DFT results

According to DFT (PBE), monoclinic SrNiSi$_2$O$_6$ (C2/c) (at the lattice parameters of CaNiSi$_2$O$_6$) has a net magnetic moment of 0.2 μB per atom.
At the r2SCAN meta-GGA level, Cu2ZnO4 (I41/a) (+0.5% biaxial strain in the (110) plane) shows a computed band gap of 0.3 eV.
At the DFT (PBE) level, zinc-blende ZnSe (F-43m) (+3% biaxial strain in the (001) plane, other dimensions held) shows a computed band gap of 0.9 eV. In experiments on unstrained ZnSe (zincblende, F-43m), the band gap is 2.7 eV (298 K).
At the DFT (PBEsol) level, hexagonal CrWN$_2$ (P-6m2) shows a density of 12.01 g/cm³ and a mean distance to the nearest neighbour of 2.090 Å.
At the DFT (PBEsol) level, SrCaRu2O6 (P4/mmm) shows a lattice constant a of 3.890 Å, a lattice constant c of 7.775 Å, a density of 6.011 g/cm³, a mean distance to the nearest neighbour of 2.099 Å, a shortest distance from O to its first shell of neighbours of 1.929 Å and a longest distance from O to its first shell of neighbours of 1.958 Å.
At the PET-OMat-S (machine-learned potential) level, cubic SrTiO3 (Pm-3m) (at 7.5 GPa) shows a volume of 12 Å³ per atom. As measured, SrTiO3 (Pm-3m) at ambient pressure has a volume of 11.91 Å³/atom (diffraction).
At the DFT (PBEsol) level, cubic perovskite BaSnO$_3$ ((111) in-plane biaxial strain of -1%) shows an energy relative to the unstrained cell of 2.962 meV/atom and a mean in-plane stress, positive in tension of -3.266 GPa.
According to LAK, CsTlPb2F6 (R3) has a computed smallest direct gap of 4.708 eV.
At the DFT-LDA level, YGa2N3 (P3m1) shows a hole mass (harmonic mean over directions) of 2.250 m_e.
According to DFT (PBE), orthorhombic BaRbFe$_4$As$_4$ (Cmmm) (ferromagnetic configuration) has a density of states at the Fermi level of 0.890 states/eV per atom, a spin polarisation near the Fermi level of -64.24 % and a largest spin moment on one atom of 0.558 μB.
According to DFT (PBEsol), BaPbZr2O6 (Amm2) (-3% biaxial strain in the (100) plane) (remark: doubtful) has a hole mass (harmonic mean over directions) of 1.392 m_e.
At the PET-OMAD-S (machine-learned potential) level, tetragonal ordered Mg$_{0.6}$Cd$_{0.4}$O (I4/mmm) ((100) in-plane biaxial strain of -1.2%) shows a volume of 11 Å³ per atom.